Calculated properties

DFT (PBEsol) predicts that rock-salt BaTe has a cell parameter a of 6.941 angstrom. Experiment gives it a = 7 Å (cF8).
r2SCAN0 predicts that Nb4AlC3 (P63/mmc) has an elastic constant C33 of 375 GPa, an elastic constant C44 of 184 GPa and an elastic constant C66 of 173 GPa.
LAK gives Sb2O5 (C2/c) a computed VBM–CBM gap of 1.38 eV. In the lab, Sb2O5 (phase not stated) shows a band gap of 3.0 eV (anodic passive film on the metal).
B3LYP predicts that Pd3Si (Pnma) has an atomic volume of 15.3 A^3/atom.
PET-OMat (a learned potential that was trained on PBE), at its own relaxed structure and not DFT's predicts that anglesite (PbSO4) (Pnma) has a ΔE_f of -1.45 eV per atom. When it is measured, the formation enthalpy is -918.4 kJ/mol (BaSO4 type, 298 K).
AM05 gives monticellite (CaMgSiO4) a cell parameter a of 11.124 angstrom, a cell length b of 6.368 angstrom and a unit-cell parameter c of 4.830 angstrom. In experiments on CaMgSiO4 (Pnma), a = 11.11, b = 6.389, c = 4.828 Å (diffraction, on the paper's own axes).
MS2 gives Na2In2GeSe6 (Cc) a cell parameter a of 12.684 angstrom, a cell length b of 8.251 angstrom, a unit-cell parameter c of 12.916 angstrom and an interaxial angle β of 108.42 °.
r2SCANh predicts that YbTe (Fm-3m) has an atomic volume of 31.8 A^3/atom. As measured, it has a volume of 32.31 Å³/atom (diffraction).